Calculated properties

formula; space group; lab value; functional; E_f [eV/atom]
tetragonal Bi2CoO6; P4_2/mnm, No. 136; -; r2SCAN+U; -1.09
KIn2PuI6; R3; -; r2SCAN+U; -1.13
orthorhombic Zr3Ir2Zn; Pmma, No. 51; -; DFT (r2SCAN); -0.72
Y2Cu4Ga3Sn; P-4m2; -; DFT (r2SCAN); -0.45
rhombohedral NbNi; R-3m, No. 166; Nb6.5Ni6.5 (alloy, R-3m): formation enthalpy = -293.8 kJ/mol, or -0.2342 eV/atom (calorimetry); DFT (r2SCAN); -0.21
cubic Dy5Mg24; I-43m, No. 217; -; DFT (r2SCAN); -0.06
monoclinic LiNpSn2Br8; P2/m, No. 10; -; r2SCAN+U; -1.32
monoclinic Y8CoZn2; Cm, No. 8; -; DFT (r2SCAN); -0.06
tetragonal La5Mg2Al; I4/mmm, No. 139; -; DFT (r2SCAN); -0.10
tetragonal CaRhGa; P4/nmm, No. 129; -; DFT (r2SCAN); -0.76
rhombohedral LaY2Rh9; R-3m, No. 166; -; DFT (r2SCAN); -0.59
hexagonal Sc2VFe3; P6_3/mmc, No. 194; -; DFT (r2SCAN); -0.12